First-principles data

tetragonal TiNbPb2As2 [P4mm]
functional: HSEsol
calculated VBM–CBM gap: 0.00 eV

trigonal Ti3Si5C8 [P3m1]
functional: GGA-PBEsol
volume per atom: 11.3 Å³ per atom

trigonal Ni2Cu4Al9 [P-3m1]
functional: EAM (force field)
bulk modulus B0: 88 GPa

monoclinic Sn6S5 [C2/m]
functional: TM
calculated VBM–CBM gap: 0.00 eV

cubic CoNi7 [Fm-3m], ε_biax = -1.5% in the (001) plane, all other strains zero
functional: DFT-LDA
calculated VBM–CBM gap: 0.00 eV

Ca5B3O9F [Cm], +6.75% shear strain between [100] and [010]
functional: DFT-LDA
electron band mass: 0.56 m_0

monoclinic NiPS3 (nickel hexathiohypodiphosphate) [C2/m], +3% uniaxial deformation along [100]
functional: HSEsol
calculated Eg^dir: 2.802 eV
maximum site-projected spin moment: 1.486 Bohr magnetons
observed: unstrained NiPS3 (monoclinic layered honeycomb, C2/m): ordered moment = 1.05 μB (for Ni, quoted from earlier experiment); unstrained NiPS3 (monoclinic, C2/m): band gap = 1.6 eV (approximate)

NaAlSiO4 [C2]
functional: HSE
energy relative to the I-4 ordering with 100% unlike pairs: 41.23 meV/atom

Sr2UCu2S5 [C2/m], +3% uniaxial strain along [001], other dimensions held
functional: GGA-PBEsol
mean nearest-neighbour (NN) spacing: 2.474 Å
shortest U–neighbor distance in the first coordination shell: 2.652 Å
d_max from U to its first coordination shell: 2.718 Å

CoNi2Zn [P4/mmm]
functional: DFT-LDA
electronic density of states near the Fermi level (within about 0.2 eV): 0.906 states/eV per atom
average Fermi velocity: 2.952 10⁵ m/s
spin polarization near the Fermi level: -56.49 %
maximum site-projected spin moment: 1.628 Bohr magnetons

RbAlP [C2/m]
functional: GGA-PBEsol
orientationally averaged effective hole mass (harmonic average): 0.468 m_0

orthorhombic Mg2Au2Ga [Immm], +3% equibiaxial strain in (010)
functional: mBEEF
electronic density of states near the Fermi level (within about 0.2 eV): 0.303 states/eV per atom
E(ε) − E(0): 15.60 meV/atom
average of the two in-plane principal stresses (tension taken as positive): 4.571 GPa

MgGeO3 [P21/m], +3% uniaxial strain along [010], other dimensions held
functional: HSE06+D3
electron band mass: 0.39 m_0

monoclinic CoMnVS4 [Cm], up-up-down spin configuration
functional: MS-PBEl
net magnetization: 0.11 μ_B/atom

tetragonal Ba2RuPbS6 [P4/mmm], at 4 GPa
functional: r²SCAN+SOC
electronic density of states near the Fermi level (within about 0.2 eV): 0.328 states/eV per atom
maximum site-projected spin moment: 1.949 Bohr magnetons
maximum absolute local orbital moment: 0.056 Bohr magnetons

orthorhombic ordered Cs2AgAs0.5Sb0.5 [Amm2]
functional: mBJ
orientationally averaged effective hole mass (harmonic average): 1.753 m_0